Crystal  Symmetry  Case  Method  Remark  Magnetic moment per atom [μ_B/atom]  experimental value
orthorhombic Fe4O5  No. 63  -  vdW-DF2  in its own antiferromagnetic order  0.0  -
orthorhombic B4Cr3  No. 71  -  vdW-DF-cx  -  0.0  -
cementite (CFe3)  -  -  rVV10  -  1.3  saturation moment per atom 1.2 μB (cementite, 291 K, average per Fe atom at 18 C)
tetragonal Ni3P  No. 82  -  LAK  -  0.0  -
orthorhombic AgCs2F4  No. 64  -  revPBE  -  0.1  saturation moment per atom 0.1143 μB (K2NiF4-type layered perovskite, powder, 5 K, field-magnetization scan)
orthorhombic Au2V  No. 63  -  PBE  in its own antiferromagnetic order  0.0  -
monoclinic MnPS3  No. 12  -  vdW-DF2  in its own antiferromagnetic order  0.0  -
C15 CePt2  -  -  revTPSS  -  0.3  -
NaCl-type SSm  -  4f electrons in the valence  revPBE  -  3.0  -
Mo  Im-3m  -  vdW-DF-cx  -  0.0  -
cubic Si3U  No. 221  -  SCAN  -  0.0  -
hcp Co  -  -  r2SCANh  -  1.8  saturation moment per atom 1.72 μB (bulk)
Heusler Co2MnSn  -  -  optB86b-vdW  -  1.3  saturation moment per atom 1.27 μB (saturation magnetisation)
cubic AsYb  No. 225  -  HSE06+D3  -  0.3  -
orthorhombic BCo  No. 62  -  BEEF-vdW  -  0.0  -
C40 NbSi2  -  -  PBE0  -  0.0  -
C14 TiCr2  P63/mmc  -  RPBE  -  0.0  -
B2 HfCo  Pm-3m  -  LAK  -  0.5  -
MnPSe3  R-3  -  vdW-DF-cx  in its own antiferromagnetic order  0.0  -
hexagonal Al3CeNi2  No. 191  -  vdW-DF3-opt2  -  0.0  -
L21 Pd2SnTi  -  -  r2SCANh  -  0.0  -
CdCl2-type Cl2Ni  -  -  PBE+U  -  0.7  -
CdCl2-type Cl2Co  No. 166  -  HSEsol  in its own antiferromagnetic order  0.0  -
fluorite O2U  -  -  PBE0  in its own antiferromagnetic order  0.0  -
HoRh  Pm-3m  -  PBE+D3  4f moments left out  0.0  -
olivine-type LiNiO4P  -  -  rVV10  in its own antiferromagnetic order  0.0  -
CeIr2  Fd-3m  -  SCAN  -  0.1  -
GdAgGe  P-62m  -  r2SCAN+rVV10  in its own antiferromagnetic order  0.0  -
orthorhombic Al2Fe3Si4  No. 63  -  PBE0  -  0.0  -
trigonal Cl2Cu3H6MgO6  No. 164  -  AM05  in its own antiferromagnetic order  0.0  -
α-Fe2O3  R-3c  -  HSE06+D3  in its own antiferromagnetic order  0.0  saturation moment per atom 0.002 μB (α (hematite), in a saturating field, along perpendicular to [111], weak ferromagnetic moment of canted antiferromagnet)
modified-fluorite O2Ru  -  -  HSEsol  in its own antiferromagnetic order  0.0  -